1. Rb3CoH6 [Fm-3m]: mBEEF cell volume per atom 16.2 Å³/atom
2. Sb4TeSe3Cl4 [P3m1], -0.8% biaxial strain in the (0001) plane: BEEF-vdW cell volume per atom 32.1 Å³/atom
3. Si2N2O [Cmc21]: PBEsol+U cell volume per atom 11.8 Å³/atom; vs experiment: volume = 11.82 Å³/atom (diffraction)
4. Cu3Se2 [R32], under biaxial strain of +3.6% in the (0001) plane: PBEsol cell volume per atom 16.8 Å³/atom; vs experiment: unstrained Cu3Se2 (P-421m): volume = 17.56 Å³/atom (diffraction)
5. Pt5NiGe3 [Amm2], at 12 GPa: r²SCAN cell volume per atom 14.1 Å³/atom
6. C7H6ClN3O4S2 [P1]: rVV10 (remark: doubtful: the cell isn't fully relaxed) cell volume per atom 11.3 Å³/atom; vs experiment: volume = 11.34 Å³/atom (130 K, diffraction)
7. CsZn4P3 [R-3m]: PBEsol cell volume per atom 20.7 Å³/atom; vs experiment: CsZn4P3 (P4/mmm): volume = 21.56 Å³/atom (200 K, diffraction)
8. ScAlN2 [C2/m]: r²SCAN cell volume per atom 10.0 Å³/atom
9. Mg4ZnS5 [R3m]: PBEsol cell volume per atom 21.8 Å³/atom
10. LiAlSiGeO6 [P2], +0.5% biaxial strain in the (010) plane: HSE06 cell volume per atom 13.9 Å³/atom
11. AgCuHgSnTe4 [I-4], -1.5% uniaxial strain along [100]: SevenNet-0 (machine-learned potential) cell volume per atom 32.9 Å³/atom
12. In6AlAs2Bi5 [Cm]: PBEsol cell volume per atom 33.7 Å³/atom
13. V5B6 [Cmmm]: PBEsol cell volume per atom 8.5 Å³/atom
14. Ac2SeTeH2 [P-3m1]: r²SCAN cell volume per atom 23.8 Å³/atom
15. Nb11W [Immm], at 20 GPa: PET-MAD-S 1.6 (machine-learned potential) cell volume per atom 15.8 Å³/atom
16. MnFe2PtNi2 [Pmmm]: SevenNet-l3i5 (machine-learned potential) (remark: doubtful: it relaxed to a cell whose proportions differ from the given one's by over 8%) cell volume per atom 12.4 Å³/atom